{"compound": "rhombohedral C₄H₆N₄O₄", "space_group": "R-3", "system": "at a pressure of 4 GPa", "method": "HSE06+D3(BJ)", "calculated energy band gap [eV]": 4.16}
{"compound": "hexagonal NbTe₂", "space_group": "P6₃/mmc", "system": "(0001)-plane biaxial strain: +2%, cell clamped out of plane", "lab value": "unstrained NbTe2 (C2/m): band gap = 0 eV (a metal, no gap)", "method": "vdW-DF2", "calculated energy band gap [eV]": 0.00}
{"compound": "hexagonal LuTiZr₆", "space_group": "P-6m2", "method": "SCAN+rVV10", "calculated energy band gap [eV]": 0.00}
{"compound": "orthorhombic V₂Se₅", "space_group": "Pmmn", "method": "HSE06+D3(BJ)", "calculated energy band gap [eV]": 0.85}
{"compound": "Li2MnTeO6", "space_group": "R3", "system": "spins up-up-down", "method": "hybrid DFT (HSE06)", "calculated energy band gap [eV]": 2.89}
{"compound": "rhombohedral Ru₂RhAl₄", "space_group": "R-3m", "method": "hybrid DFT (HSE06)", "calculated energy band gap [eV]": 0.00}
{"compound": "monoclinic C₅H₄N₂S₂", "space_group": "P2₁/m", "method": "mTASK", "calculated energy band gap [eV]": 1.28}
{"compound": "hexagonal LaYO₃", "space_group": "P-6m2", "system": "(0001)-plane biaxial strain: +1.6%, cell clamped out of plane", "method": "MS2", "calculated energy band gap [eV]": 2.02}
{"compound": "monoclinic Sn₄PbCdSe₆", "space_group": "C2/m", "method": "DFT (LDA)", "remark": "doubtful: the gap is so narrow that the bands may be crossed or inverted", "calculated energy band gap [eV]": 0.07}
{"compound": "cubic CoNiAl₂", "space_group": "Fm-3m", "system": "cell parameters taken from NiAgAl₂", "method": "DFT-PBEsol", "calculated energy band gap [eV]": 0.00}
{"compound": "orthorhombic Cs₂CdSe₂", "space_group": "Ibam", "system": "cell parameters taken from Cs₂CdS₂", "method": "hybrid DFT (HSE06)", "calculated energy band gap [eV]": 3.16}
{"compound": "Ti3Co2Si3", "space_group": "Cmcm", "system": "-1.2% uniaxial strain along [010]", "method": "DFT (r2SCAN)", "calculated energy band gap [eV]": 0.00}
{"compound": "rhombohedral Hf₃TiO₈", "space_group": "R-3m", "system": "at a pressure of 8 GPa", "method": "hybrid DFT (HSE06)", "calculated energy band gap [eV]": 3.62}
{"compound": "RuPt4NiSi4", "space_group": "Amm2", "method": "HSE12s", "calculated energy band gap [eV]": 0.00}
{"compound": "Ba2Au2Sn", "space_group": "C2/c", "method": "hybrid DFT (HSE06)", "calculated energy band gap [eV]": 0.00}
{"compound": "BiTe", "space_group": "Fm-3m", "system": "+1.5% biaxial strain in the (001) plane", "method": "hybrid DFT (HSE06)", "calculated energy band gap [eV]": 0.00}
{"compound": "Zr4SiCdC2", "space_group": "P-6m2", "method": "LDA (VWN)", "calculated energy band gap [eV]": 0.00}
{"compound": "BaLaBS4", "space_group": "C2/m", "method": "hybrid DFT (HSE06)", "calculated energy band gap [eV]": 2.99}
{"compound": "Na2AlH5", "space_group": "P4/mmm", "system": "+3.6% biaxial strain in the (110) plane, other dimensions held", "method": "DD-PBE0", "calculated energy band gap [eV]": 4.28}
{"compound": "tetragonal TaRu", "space_group": "P4/mmm", "method": "DFT (r2SCAN)", "calculated energy band gap [eV]": 0.00}
{"compound": "ferberite (FeWO4)", "space_group": "P2/c", "system": "+2.25% biaxial strain in the (001) plane, other dimensions held", "method": "optB88-vdW", "calculated energy band gap [eV]": 0.00}
{"compound": "Zn7HgSe7Te", "space_group": "P3m1", "system": "+2% uniaxial strain along [0001], other dimensions held", "method": "hybrid DFT (HSE06)", "calculated energy band gap [eV]": 0.95}
{"compound": "monoclinic Te₂I", "space_group": "C2/m", "lab value": "Te2I (phase not stated): band gap = 0.69 eV (single crystal, thermal gap from conductivity, electrical conductivity vs temperature)", "method": "LC-ωPBE", "calculated energy band gap [eV]": 5.33}
{"compound": "Nb3S2", "space_group": "I4/mmm", "method": "HSE03+SOC", "calculated energy band gap [eV]": 0.00}
{"compound": "cubic Rb₃CoH₆", "space_group": "Fm-3m", "system": "biaxial ε∥ = -1.2%, (111) plane", "method": "hybrid DFT (HSE06)", "calculated energy band gap [eV]": 4.49}
{"compound": "SrCaPb4O10", "space_group": "P1", "method": "r²SCAN0", "calculated energy band gap [eV]": 2.29}
{"compound": "orthorhombic N", "space_group": "Immm", "system": "at a pressure of 1.5 GPa", "lab value": "N2 (Pa-3): optical gap = 8.5 eV (film, 6 K, VUV absorption)", "method": "HSE06+D3", "calculated energy band gap [eV]": 9.12}
{"compound": "ReB3", "space_group": "R-3m", "system": "+3% biaxial strain in the (0001) plane", "method": "DFT (LDA)", "calculated energy band gap [eV]": 0.00}
{"compound": "orthorhombic CdSeO₄", "space_group": "Cmcm", "method": "GW (G0W0@r²SCAN)", "calculated energy band gap [eV]": 4.57}
{"compound": "orthorhombic MgB₄", "space_group": "Pnma", "system": "biaxial ε∥ = -1.2%, (100) plane", "method": "hybrid DFT (HSE06)", "calculated energy band gap [eV]": 0.73}
{"compound": "tetragonal LaMn₂SiGeC", "space_group": "P4mm", "method": "HISS", "calculated energy band gap [eV]": 0.00}
{"compound": "hexagonal epsilon-NbN", "system": "at a pressure of 3 GPa", "lab value": "NbN (phase not stated) at ambient pressure: band gap = 0 eV (a metal, no gap)", "method": "PBEsol+DMFT", "calculated energy band gap [eV]": 0.00}